Formula & Symmetry & Case & Method & Result \\
\hline
AlTe3 & P-3m1 & scheme: MBD-FI, parts: layers & HSE06+TS (on r2SCAN+D4's structures) & exfoliation energy per unit area (HSE06+TS-vdW) 17.6 meV Å⁻² \\
fergusonite LuNbO$_{4}$ & C2/c & - & r2SCAN & electronic contribution to the dielectric constant from r2SCAN 4.62 \\
CLiSi & P$\bar{3}$m1 & - & HSE06 with spin-orbit coupling & calculated band gap E$_{g}$ 0.00 eV \\
As$_{2}$S$_{9}$Ti$_{8}$ & C2/m & - & r2SCAN & cell volume per atom 19.3 Å³/atom \\
Al$_{2}$NiTi & Cmcm & - & r2SCAN+rVV10 & cell volume per atom 14.2 Å³/atom \\
GaO$_{32}$RaSc$_{15}$Zn$_{7}$ & Cm & - & r2SCANh & calculated band gap E$_{g}$ 4.84 eV \\
Sr2BeZn3P4 & P-3m1 & - & r2SCAN & cell volume per atom 19.7 Å³/atom \\
ordered Sr$_{0.5}$Ca$_{0.5}$O & P4/mmm & - & PBEsol ΔSCF, scaled to measurement & estimated energy of the first Ce³⁺ 4f–5d absorption band 2.72 eV \\